Simulation summary

crystal & symmetry & case & observed & theory & remark & ΔHf [eV/atom] \\
\hline
RbCsBr₂ & R3̄m, rhombohedral & - & - & PBE & - & -1.85 \\
BeAgN & P2₁/c, monoclinic & - & - & PET-MAD-S 1.6 (machine-learned potential) & - & -0.25 \\
HfGeO₄ (hafnium germanate) & Pmn2₁, orthorhombic & - & - & PBE & doubtful: it includes the strain energy of another functional's geometry & -2.45 \\
Zn₆SeTe₅ & P3m1, trigonal & - & - & PBEsol & - & -0.43 \\
Ru₃Cr₂Si & P6₃/mmc, hexagonal & - & - & PBE & - & 0.14 \\
NiAs-type titanium monotelluride & P6₃/mmc, hexagonal & - & - & PBE & - & -0.61 \\
Ta₂Al₃N₃O₄ & I4̄m2, tetragonal & - & - & PW91 & doubtful: it includes the strain energy of another functional's geometry & -1.44 \\
ZnNiO₂ & Cm, monoclinic & - & - & PBEsol & - & -0.96 \\
InGaSe3 & C2/m & - & - & r2SCAN & - & -0.54 \\
V₂ZrHfSi₄ & Pmm2, orthorhombic & - & - & MACE-MPA-0 (machine-learned potential) & - & -0.43 \\
PbHgFe₄ & P6̄m2, hexagonal & - & - & LDA & doubtful: it includes the strain energy of another functional's geometry & 0.47 \\
RuCoSnAl & P4mm & - & - & TPSS & doubtful: it includes the strain energy of another functional's geometry & -0.32 \\
EuEr2S4 & Pnma & - & - & PBE+U & - & -2.41 \\
Ga₂O₃ (gallium oxide) & R3̄, rhombohedral & - & Ga2O3 (monoclinic, C2/m): formation enthalpy = -1089.1 kJ/mol, or -2.2576 eV/atom (298 K) & MACE-MPA-0 (machine-learned potential) & - & -1.93 \\
NbV3C2N2 & Pmm2 & - & - & PBE & doubtful: it includes the strain energy of another functional's geometry & -0.62 \\
Pb₂CaSrO₆ & Imm2, orthorhombic & - & - & LDA & - & -2.09 \\
GaScTe₃ & P3m1, trigonal & - & - & r2SCAN+D3(BJ) & - & -0.60 \\
NbZrHf₂Si₄ & Pmm2, orthorhombic & - & - & PBEsol & - & -0.52 \\
SnGeSi4N8 & R3m & - & - & WC & doubtful: it includes the strain energy of another functional's geometry & -0.64 \\
CaPbH4 & P-6m2 & - & - & PET-MAD-S 1.6 (machine-learned potential) & doubtful: it relaxed to a cell whose proportions differ from the given one's by over 8% & 0.01 \\
PbCaZrNbO6 & F-43m & - & - & SevenNet-l3i5 (machine-learned potential) & - & -2.50 \\
NaAgClBr & R3m & - & - & PBE+D3 & doubtful: it includes the strain energy of another functional's geometry & -1.16 \\
Zn₃Mg₂O₅ & R3m, rhombohedral & - & - & PBEsol+D3(BJ) & doubtful: it includes the strain energy of another functional's geometry & -1.96 \\
BiPb₂InO₆ & Fm3̄m, cubic & - & - & LDA & doubtful: it includes the strain energy of another functional's geometry & -1.26 \\
Ga2AlPAs2 & I-4m2 & - & - & PBE & doubtful: it includes the strain energy of another functional's geometry & -0.40 \\
α-tin monoxide & - & - & formation enthalpy = -285.8 kJ/mol, or -1.481 eV/atom (298 K, Barin thermochemical tables) & SevenNet-0 (machine-learned potential) & doubtful: it includes the strain energy of another functional's geometry & -1.32 \\
cubic PbTiO3 & Pm-3m & - & PbTiO3 (macedonite, P4mm): formation enthalpy = -1198.7 kJ/mol (298.15 K) & PBEsol & - & -2.39 \\
W2Mo2Se3Te5 & P3m1 & - & - & MS2 & doubtful: it includes the strain energy of another functional's geometry & -0.34 \\
VSn3S8 & - & sheet & - & PET-OMat-S (machine-learned potential) & - & -0.45 \\
NiTaSi₄ & R3̄m, rhombohedral & - & - & PBE & - & -0.20 \\
Hf₂SrPbO₆ & Pmm2, orthorhombic & - & - & MACE-MPA-0 (machine-learned potential) & - & -3.13 \\
Sn₈CuNi & C222, orthorhombic & - & - & RPBE & doubtful: it includes the strain energy of another functional's geometry & 0.03 \\